monoclinic Rb2Si3B2O10 [Cc]; DFT (r2SCAN); heat of formation: -2.79 eV/atom
mixed FSi–SiH dimer structure (ε = −2%); DFT (PBE); destabilisation due to strain and steric congestion: 0.14 eV per dimer; IP: 5.36 eV
vacancy-ordered double perovskite rubidium hexabromostannate(IV) [Fm-3m]; r2SCAN+rVV10; crystallographic density Dx: 4.30 g/cm3; E_hull (compound itself excluded from the hull): -103 meV/atom; cohesive energy of the solid: 2.96 eV/atom
trigonal Ti6N2H [P-31m], (10-10) slab; DFT (r2SCAN); surface formation energy: 2.19 J/m^2
oxygen-bridged dimer F-Si(O)-O-Si-CH3 strained by +0.5%; Quantum ESPRESSO (PBE, equivalent core); ΔEB(O 1s): -0.42 eV; Si 2p core-level shift of the right atom: 1.19 eV
+1.5%-strained surface of NC–Si–O–Si–Br dimers; DFT (PBE); destabilisation due to strain and steric congestion: 0.52 eV per dimer
cubic CeNi4Cd [F-43m]; DFT (r2SCAN); V/N: 14.3 Å³/atom; vs experimental value: volume = 14.72 Å³/atom (diffraction)
orthorhombic BaYPt2 [Pmmn]; DFT (r2SCAN); crystallographic density Dx: 9.81 g/cm3; cohesive energy of the solid: 5.44 eV/atom; DOS at the Fermi level: 0.527 per eV per atom